Simulation summary

HfZr2TiO8 in Amm2 | PBEsol | ΔHf: -3.41 eV atom⁻¹
RuNbMo2O10 in P4mm | PET-OMat-S (machine-learned potential) | average volume per atom: 14.0 Å³ per atom
orthorhombic KCNSe in Pbcm | r²SCAN | ΔHf: -0.45 eV atom⁻¹
Zr3O in P6322 | RPBE (remark: doubtful: it includes the strain energy of another functional's geometry) | ΔHf: -1.31 eV atom⁻¹
orthorhombic Ge3Si5 in Amm2, +1% (100) biaxial strain | r²SCAN | harmonic mean of the directional hole effective masses: 0.165 mₑ
Na3LiEu2Si8 in Ima2 | PBE+U | magnetic moment: 1.00 μB/atom
monoclinic Zn2GeSiN4 in Pc | PET-OMat-S (machine-learned potential) | ΔHf: -0.54 eV atom⁻¹
orthorhombic NbMoO4 (niobium molybdenum oxide) in Cmmm, pressure: 2 GPa | PBE | cell length a: 6.976 angstrom | lattice constant b: 7.013 angstrom | c lattice constant: 2.817 angstrom | ρ: 6.094 g/cm^3 | mean nearest-neighbor separation: 2.002 angstrom | average distance from the Mo site to its 6 nearest neighbors: 2.026 angstrom
Sr2CaMoO6 in Fm-3m | HSE06@PBE | calculated electronic band gap: 3.92 eV [experimental value: Sr2CaMoO6 (P21/c): optical gap 2.7 eV (at room temperature, from the onset of optical absorption)]
cubic SrF2 in Fm-3m, at 4 GPa | PBE+D4 | static dielectric constant: 6.4 [experimental value: SrF2 (fluorite, Fm-3m) at ambient pressure: static permittivity 6.5 (298 K)]
Ti3ZrSi8 in Cm | r²SCAN | average volume per atom: 14.9 Å³ per atom
InAg3Se2 in Pmmm | LDA | average volume per atom: 24.0 Å³ per atom
trigonal Ga3SbPAs in P3m1 | PBE | ΔHf: -0.25 eV atom⁻¹
tetragonal FePtNi6 intermetallic in P4/mmm | PBEsol (remark: without LO-TO splitting) | highest optical phonon frequency at Γ: 292 cm-1
CaF2-type CoSi2, -1.2% (001) biaxial strain | CHGNet 0.3.0 (machine-learned potential) (remark: without LO-TO splitting) | highest optical phonon frequency at Γ: 291 cm-1
rhombohedral ScY2InO6 (scandium yttrium indium oxide) in R3 | r2SCAN0 | calculated minimum vertical band gap: 6.506 eV
AgCuIn in I4mm, -0.5% uniaxial strain along [001] | r²SCAN | calculated electronic band gap: 0.00 eV
rhombohedral GaScO3 (gallium scandium oxide) in R3 | PBEsol | K0: 163 GPa
Cs4GaVAs4 in I222, -2.4% biaxial strain in the (010) plane | PBEsol | cell length a: 6.068 angstrom | lattice constant b: 7.970 angstrom | c lattice constant: 14.07 angstrom | ρ: 4.645 g/cm^3 | mean nearest-neighbor separation: 2.794 angstrom | minimum distance from As to its nearest neighbors: 2.372 angstrom
monoclinic Ti3VSi4 (titanium vanadium silicide) in Pm | r²SCAN | average volume per atom: 14.3 Å³ per atom
tetragonal NaAgSe (sodium silver selenide) in P4/nmm | LDA | calculated electronic band gap: 0.00 eV
Ru in Im-3m | revPBE | mean density of states in a window of roughly ±0.2 eV centred on EF: 2.086 states/eV per atom | average Fermi velocity: 3.516 10⁵ m/s
AgAl3 in P63/mmc | PBE | ρ: 4.237 g/cm^3 | mean nearest-neighbor separation: 2.662 angstrom | cell length a: 4.573 angstrom | c lattice constant: 8.171 angstrom | average distance from the Ag site to its 11 nearest neighbors: 2.839 angstrom
cubic IrCu intermetallic in Pm-3m | r²SCAN (remark: doubtful) | magnetic moment: 0.47 μB/atom